crystal & symmetry & system & observed & functional & remark & result \\
\hline
zinc-blende aluminum arsenide & - & +1.5% isotropic strain within the (001) plane & unstrained AlAs (zinc blende, F-43m): highest zone-centre phonon = 363 cm⁻¹ (Raman) & PBEsol & without LO-TO splitting & highest zone-center phonon frequency 348 cm-1 \\
magnesium metagermanate ilmenite & - & - & MgGeO3 (Pbca): optical gap = 5.68 eV (polycrystal, 295 K, diffuse reflectance) & HSE06 & - & calculated band gap 5.8 eV \\
WMoS2Te2 & Pm & - & - & PBE+D3(BJ) & - & volume 22 Å³/atom \\
WSiC2 & #156 & - & - & r2SCAN & without LO-TO splitting & highest zone-center phonon frequency 831 cm-1 \\
Sc2InAlN4 & #166 & - & - & PET-OMat-S+D3(BJ) (machine-learned potential) & - & elastic constant C44 103.7 GPa; Poisson's ratio (Hill average) 0.252; longitudinal speed of sound in a polycrystal 8.119 km/s; transverse speed of sound in a polycrystal 4.675 km/s; elastic Debye temperature 698.3 K \\
Ba2SeS & P4/mmm & +3.6% biaxial strain in the (001) plane & - & r2SCAN & without LO-TO splitting & highest zone-center phonon frequency 162 cm-1 \\
BiVS2Se2 & P3m1 & - & - & LDA & - & net magnetic moment 0.1 μB/atom \\
FeNi3S8 & #148 & - & - & PBEsol & - & density of states within about 0.4 eV of the Fermi level 0.686 states/eV per atom \\